Simulation summary

- Rb2LuInBr6 (space group P1): r²SCAN+rVV10 calculated density 4.38 g/cm³, ΔE vs. competing phases 23 meV/atom, atomization energy per atom 3.56 eV/atom
- Y2OS2 (space group P21/c, monoclinic): r²SCAN calculated density 4.43 g/cm³, ΔE vs. competing phases 11 meV/atom, atomization energy per atom 6.35 eV/atom
- K2TlLa3Se6 (space group C2/m, monoclinic): r²SCAN+rVV10 enthalpy of formation -1.95 eV/atom
- CsRbO (space group Pnma): HSE06 calculated smallest direct band-gap energy Eg,dir 1.78 eV
- orthorhombic Na2CrO4 (space group Cmcm, orthorhombic): PBE+U calculated energy band gap 2.77 eV
- RbCoO2 (space group I-42d), transition: Néel: r²SCAN+U linear response linear-response MFA antiferromagnetic transition temperature T_N 1105 K, paramagnetic Curie temperature θp from linear-response theory -1041 K, spin-wave bandwidth (linear response) 165 meV, magnon velocity vm calculated by the linear-response method 50.4 km s⁻¹
- wurtzite GaP: HSE06 volume 20.4 Å³/atom [expt.: GaP (F-43m): volume = 20.24 Å³/atom (diffraction)]
- ZnPt(CN)2 (space group C2/c): r²SCAN calculated density 4.83 g/cm³, ΔE vs. competing phases 293 meV/atom, atomization energy per atom 5.25 eV/atom